formula & space group & case & expt. & theory & remark & result \\
\hline
pyrochlore Ca$_{2}$O$_{7}$Ta$_{2}$ & - & -4.5% uniaxial strain along [111], other dimensions held & unstrained Ca2O7Ta2 (monoclinic weberite polytype): static permittivity 22.6 (ceramic, microwave frequency, corrected for porosity) & r²SCAN & doubtful & static dielectric constant 68.9 \\
Al$_{3}$AuSr & I4mm & - & - & rSCAN & - & density of states N(E) averaged over approximately E$_{F}$ ± 0.2 eV 0.353 states/eV per atom \\
CHf$_{2}$Si & P6$_{3}$/mmc & - & - & GGA-PBEsol & - & enthalpy of formation -0.86 eV per atom \\
MgPtTiZn & F$\bar{4}$3m & - & - & r2SCAN+SOC & - & density of states N(E) averaged over approximately E$_{F}$ ± 0.2 eV 0.444 states/eV per atom; mean Fermi velocity ⟨v$_{F}$⟩ 2.843 10⁵ m/s \\
C$_{3}$NTi$_{3}$V & Amm2 & - & - & HSE06 & - & density of states N(E) averaged over approximately E$_{F}$ ± 0.2 eV 0.281 states/eV per atom \\
Cs3Au2Br & P4/mmm & - & - & r²SCAN & - & average volume per atom 39.8 Å^3/atom \\
BiMgPSn & I2$_{1}$2$_{1}$2$_{1}$ & - & - & PET-OMAD-S (machine-learned potential) & - & Voigt–Reuss–Hill shear modulus 14.40 GPa; Young's modulus E in the Hill approximation 38.64 GPa; isotropic Poisson ratio (VRH) 0.342; longitudinal sound speed in the polycrystalline material 3.345 km/s; polycrystalline transverse sound velocity 1.640 km/s; Debye temperature from elastic constants 177.1 K \\
Ag3AuTe2 & R32 & - & Ag3AuTe2 (I4132): volume 23.37 Å³/atom (diffraction) & vdW-DF3-opt2 & - & average volume per atom 28.6 Å^3/atom \\
NiPPd & P$\bar{6}$2m & - & - & HSE06 & - & calculated E$_{g}$ 0.00 eV \\
Mg$_{2}$Si & P4/nmm & - & - & HSE06 & - & density of states N(E) averaged over approximately E$_{F}$ ± 0.2 eV 0.223 states/eV per atom \\
AlAs$_{2}$Ga$_{2}$P & Imm2 & - & - & GGA-PBEsol & - & calculated E$_{g}$ 1.12 eV \\
rock-salt BaO & Fm-3m & +0.5% biaxial strain in the (001) plane & - & PET-OMat-S (machine-learned potential) & - & average volume per atom 22.2 Å^3/atom \\
AgCTaTi & R3m & - & - & HSE06 & doubtful: it includes the strain energy of another functional's geometry & enthalpy of formation -0.46 eV per atom \\
Cl & P2$_{1}$/c & at 3 GPa & - & rVV10 & - & frequency of the lowest Γ-point optical mode (negative values denote imaginary frequencies) 91.65 cm^-1 \\
MoV & Cmm2 & on the lattice of NbMo & - & r²SCAN & - & dimensionless electron–phonon coupling λ$_{el}$-ph 0.643; electron mean free path at 300 K 4.262 nm \\
Cd$_{2}$Se$_{2}$Te$_{3}$Zn$_{3}$ & R3m & - & - & Stillinger-Weber (force field) & - & average volume per atom 28.1 Å^3/atom \\
BiS$_{3}$Sb & Pmn2$_{1}$ & - & - & SevenNet-0+D3(BJ) (machine-learned potential) & - & enthalpy of formation -0.44 eV per atom \\
Ca4CdAs & P4/mmm & - & - & r²SCAN & - & volumetric mass density 2.969 g/cc; mean nearest-neighbour distance 3.137 angstrom; unit cell dimension a 5.121 angstrom; c 7.414 angstrom; average Cd-site bond length (8 nearest neighbors) 3.197 angstrom \\
Al$_{3}$In$_{2}$NiY$_{3}$ & P$\bar{6}$2m & - & - & MACE-MPA-0 (machine-learned potential) & - & C$_{44}$ 66.76 GPa; isotropic Poisson ratio (VRH) 0.258; longitudinal sound speed in the polycrystalline material 4.943 km/s; polycrystalline transverse sound velocity 2.821 km/s; Debye temperature from elastic constants 334.3 K \\
Pb$_{2}$SSe$_{2}$Sn$_{2}$Te & Cm & +2% biaxial strain in the (001) plane & - & TASK & - & calculated E$_{g}$ 0.89 eV \\
BrCsF$_{2}$ & P6$_{3}$/mmc & - & - & rMGGAC & doubtful & direction-averaged hole mass m$_{h}$ (harmonic mean) 3.784 m₀ \\
CuGaSe$_{2}$ & R$\bar{3}$m & - & CuGaSe2 (I-42d): formation enthalpy -316.6 kJ/mol & r²SCAN & - & enthalpy of formation -0.30 eV per atom \\
GaMg$_{2}$PtSr & I4mm & - & - & GGA-PBEsol & - & frequency of the lowest Γ-point optical mode (negative values denote imaginary frequencies) 80.27 cm^-1; ρ$_{ph}$(300 K) in the ab plane 17.13 micro-ohm cm; ρ$_{c}$ (phonon-limited, 300 K) 12.03 micro-ohm cm; dimensionless electron–phonon coupling λ$_{el}$-ph 0.374; electron mean free path at 300 K 8.679 nm \\
GaIn$_{3}$SSe$_{3}$ & Cm & - & - & r2SCAN+D3(BJ) & without LO-TO splitting & maximum zone-center phonon frequency (no LO-TO splitting) 288 cm^-1 \\
CGe$_{2}$Si$_{2}$ & R3m & - & - & GGA-PBEsol & - & bulk modulus K 90 GPa \\
CrGe$_{2}$ & I4/mmm & - & - & LDA & - & C$_{13}$ 93.40 GPa; C$_{33}$ 300.2 GPa; C$_{44}$ 154.3 GPa; isotropic Poisson ratio (VRH) 0.187; longitudinal sound speed in the polycrystalline material 6.399 km/s; polycrystalline transverse sound velocity 3.969 km/s \\
CdGaSbSe & R3m & - & - & MVS & - & direction-averaged hole mass m$_{h}$ (harmonic mean) 0.202 m₀ \\
WC-type TeZr & - & -0.75% uniaxial strain along [11-20] & - & CHGNet 0.3.0 (machine-learned potential) & doubtful: it relaxed to a cell whose proportions differ from the given one's by over 8% & frequency of the lowest Γ-point optical mode (negative values denote imaginary frequencies) 116.3 cm^-1 \\
CoGeLa & P4/nmm & - & volume 20.60 Å³/atom (diffraction) & r²SCAN & - & average volume per atom 21.1 Å^3/atom \\
WMo8 & I4/mmm & +3.6% biaxial strain in the (100) plane, other dimensions held & - & GGA-PBEsol & - & density of states N(E) averaged over approximately E$_{F}$ ± 0.2 eV 0.637 states/eV per atom; strain energy 77.13 meV atom⁻¹; direction-averaged in-plane stress σ$_{ip}$ (positive for tension) 20.56 GPa \\
GaW & Cmcm & - & - & RPA@r2SCAN & doubtful: it includes the strain energy of another functional's geometry & enthalpy of formation 0.24 eV per atom \\
BaCaMg & Imma & - & - & MS-PBEl & - & density of states N(E) averaged over approximately E$_{F}$ ± 0.2 eV 1.149 states/eV per atom \\